triclinic potassium metaarsenate (KAsO3) (space group P-1, #2); r2SCAN meta-GGA; atomic volume 18 Å³/atom; vs expt.: KAsO3 (P21/c): volume = 17.39 Å³/atom (300 K, diffraction)
orthorhombic intermetallic CaNiIn2 (space group Cmcm, #63); r2SCAN+rVV10; elongation of the Wulff shape 1; Wulff shape flatness 1.21; Wulff area fraction of the main facet family 29 %; average surface energy γ_avg of the Wulff particle 1.09 J m-2; E_form (5 nm NP) -0.264 eV/atom; Wadell sphericity of the Wulff polyhedron 0.94
tetragonal iridium(IV) oxide (IrO2) (space group P42/mnm, #136); r2SCAN meta-GGA; enthalpy of formation -0.9 eV/atom; vs expt.: formation enthalpy = -250 kJ/mol
Pd5Ag2Bi (space group I4/mmm); r2SCAN meta-GGA; calculated density 11.99 g cm⁻³; formation energy with respect to competing phases -7 meV atom⁻¹; cohesive energy per atom 3.73 eV/atom; total density of states (TDOS) at E_F 0.43 per eV per atom